Computed values

Silver substituting for platinum (AgPt) in orthorhombic Na2Pt [Cmcm] (1-in-8 doping, with +1.5% equibiaxial strain parallel to (10-10)) was studied in PBE (remark: doubtful), where its b equals 8.598 angstrom. Tellurium substituting for iodine (TeI) in yellow TlI (1 out of 12) was studied in r2SCAN+rVV10, where its b equals 12.89 angstrom. Within PBEsol, SiO2 [Pna21] (remark: doubtful) is found to have a b of 7.069 angstrom. Within r2SCAN+D3(BJ), arsenic substituting for sulfur (As(S)) (next to 1 Mo and 2 W) in orthorhombic WMo2VS8 [Pmm2] (12.5% As-doped) (remark: doubtful) is found to have a b of 12.18 angstrom. Experimentally, NiAs2 (Pnnm) has a = 4.758, b = 5.795, c = 3.544 Å (diffraction, on the paper's own axes). Within r²SCAN, rammelsbergite (NiAs2) [Pnnm] is found to have a b of 5.771 angstrom. Iron substituting for zinc (FeZn) (site 2 of 4) in monoclinic ordered Mg0.5Zn0.5O [Cm] (25% Fe-doped) was studied in PBE, where its b equals 3.314 angstrom, its lattice parameter c equals 5.704 angstrom, its mean distance between the dopant and its 4 nearest neighbours equals 2.003 angstrom and its relative variation of the volume per atom equals 0.369 %. Ga4GeS8 [C2/m] was studied in PBE, where its b equals 3.599 angstrom, its crystallographic density D_x equals 3.304 g/cm3, its mean distance to the closest neighbouring atom equals 2.329 angstrom and its conventional unit-cell parameter β equals 129.7 deg. orthorhombic TiZr2NbO8 [Pmmm] was studied in PBEsol (remark: doubtful), where its b equals 6.730 angstrom.